PBE+D3(BJ) gives V2SeTe3 (space group P-3m1, No. 164) a net magnetic moment μ of 0.28 μ_B/atom.
DFT (PBEsol) gives PdFe (space group R-3m) a net magnetic moment μ of 1.58 μ_B/atom. Measurements on Fe0.5Pd0.5 (alloy, Fm-3m) find a saturation moment per atom of 1.586 μB.
DFT (PBE) gives W2MnGa12 (space group Cm, No. 8) a net magnetic moment μ of 0.00 μ_B/atom.
DFT (LDA) gives CrHf4NbN6 (space group P-3m1, No. 164) a net magnetic moment μ of 0.14 μ_B/atom.
DFT (r2SCAN) predicts that Li2VSe2 (space group Fmm2, No. 42) has a net magnetic moment μ of 0.60 μ_B/atom.
DFT (PBEsol) predicts that Mo4GaSe4S4 (space group Cm) has a net magnetic moment μ of 0.06 μ_B/atom.
PBEsol0 gives NiBi2PbO6 (space group R3, No. 146) a net magnetic moment μ of 0.20 μ_B/atom.
DFT (PBE) predicts that La2TiScO6 (space group R-3, No. 148) has a net magnetic moment μ of 0.10 μ_B/atom.
rev-vdW-DF2 predicts that MnNbS4 (space group Amm2, No. 38) ((100)-plane biaxial strain: +0.8%) has a net magnetic moment μ of 0.00 μ_B/atom.
DFT (PBEsol) predicts that HfNi2 (space group Fd-3m, No. 227) (fixed HfZn2 cell) has a net magnetic moment μ of 0.00 μ_B/atom.
hybrid DFT (HSE06) gives zinc-blende FeO (space group F-43m) (remark: not the ground state) a net magnetic moment μ of 2.03 μ_B/atom.
revTPSS gives BaMn2Sb2 (space group I4/mmm) a net magnetic moment μ of 0.00 μ_B/atom.
DFT (PBE) gives FeCoF2Cl2 (space group Cmmm) a net magnetic moment μ of 0.23 μ_B/atom.
PBE+U predicts that EuPdZn2In2 (space group Cmcm, No. 63) has a net magnetic moment μ of 1.21 μ_B/atom.
DFT (PBEsol) gives W2Rh3Co3 (space group Amm2, No. 38) (uniaxially strained by +1% along [001]) a net magnetic moment μ of 0.19 μ_B/atom.
DFT (PBE) predicts that Cr2CN (space group R-3m, No. 166) (magnetic moments reversed on every other (11-20) plane) has a net magnetic moment μ of 0.00 μ_B/atom.